First-principles data

When K₂ZrTe₃ in #14 is calculated with r2SCAN, the energy of formation is -1.2 eV per atom.
We ran r2SCAN on Pd₂TiIn in #225 and found that its energy of formation is -0.6 eV per atom.
When In₃Se₄ in #12 is calculated with r²SCAN+rVV10, the energy of formation is -0.6 eV per atom.
When VCoSn₄ in #97 is calculated with r2SCAN, the energy of formation is 0.0 eV per atom.
We ran r2SCAN on AgCdInS₃ in #4 and found that its energy of formation is -0.7 eV per atom.
We ran r2SCAN on Pd₂In in #62 and found that its energy of formation is -0.6 eV per atom. As measured, Pd2In (Pnma) has a formation enthalpy of -181.2 kJ/mol (powder, 320 K, liquid-tin solution calorimetry).
When Pr₆P₅ in #12 is calculated with r²SCAN+rVV10, the energy of formation is -1.6 eV per atom.
When antiperovskite La₃PbC is calculated with r²SCAN+rVV10, the energy of formation is -0.6 eV per atom.
We ran r2SCAN on Fe₄Ga in #87 and found that its energy of formation is 0.0 eV per atom.
When In₁₇NbSe₂₇ in #1 is calculated with r²SCAN+rVV10, the energy of formation is -0.7 eV per atom.
We ran r²SCAN+rVV10 on Ba₃ZnGe₂ in #14 and found that its energy of formation is -0.6 eV per atom.
We ran r2SCAN on Ti₂BeSi₂ in #12 and found that its energy of formation is -0.7 eV per atom.
When CaGa₂S₄ in #74 is calculated with r2SCAN, the energy of formation is -1.1 eV per atom.
We ran r2SCAN on HfTaGe in #139 and found that its energy of formation is -0.6 eV per atom.
When Ba₂Ta₆O₁₅(TeO₃)₂ in #12 is calculated with r2SCAN, the energy of formation is -2.8 eV per atom.
We ran r²SCAN+rVV10 on ε-InSe in P-6m2 and found that its energy of formation is -0.7 eV per atom. Experiment gives InSe (R3m) a formation enthalpy of -118 kJ/mol, or -0.611 eV per atom (at 298 K).
When NaHf₃N₄ in #194 is calculated with r2SCAN, the energy of formation is -1.7 eV per atom.
We ran r2SCAN on MnFeAl in #62 and found that its energy of formation is -0.2 eV per atom.
When RaCa₂Pt in #63 is calculated with r²SCAN+rVV10, the energy of formation is -0.5 eV per atom.
We ran HSE06 on Ba₂₄CrW₇O₄₈ in #225 and found that its energy of formation is -2.6 eV per atom.
We ran r²SCAN+U on CrHf₂O₆ in #2 and found that its energy of formation is -3.2 eV per atom.
When η′-Cu₆Sn₅ is calculated with LDA, the energy of formation is 0.0 eV per atom. Experimentally, it has a formation enthalpy of -77.4 kJ/mol (η', 298 K).
When ilmenite-type ZnSiO3 in R-3 is calculated with r2SCAN, the energy of formation is -2.4 eV per atom. As measured, ZnSiO3 (phase not stated) has a formation enthalpy of -1260 kJ/mol (298 K).
We ran r2SCAN on BaNi₃Si₂ in #194 and found that its energy of formation is -0.5 eV per atom.